{"formula": "Nb7Co6", "sg": "R-3m", "case": "+1% biaxial strain in the (0001) plane", "xc": "DFT (PBEsol)", "strain perpendicular to the (0001) plane [%]": -0.801}
{"formula": "gallium(II) sulfide", "sg": "P63mc", "xc": "PBE+D4", "calculated minimum direct band gap [eV]": 1.487, "measured": "GaS (P63/mmc): smallest direct gap = 3.05 eV"}
{"formula": "B2AlN3", "sg": "Imm2", "xc": "SevenNet-l3i5 (machine-learned potential)", "GH [GPa]": 166.4, "polycrystalline Young's modulus (Hill) [GPa]": 414.3, "Voigt-Reuss-Hill Poisson ratio ν_VRH": 0.245, "hardness (Vickers, empirical estimate) [GPa]": 25.12, "polycrystalline longitudinal sound velocity [km s⁻¹]": 12.04, "transverse elastic wave velocity in the polycrystal [km s⁻¹]": 6.993}
{"formula": "Mg2YPO2", "sg": "I4/mmm", "xc": "DFT-LDA", "remark": "doubtful: it includes the strain energy of another functional's geometry", "enthalpy of formation [eV per atom]": -2.29}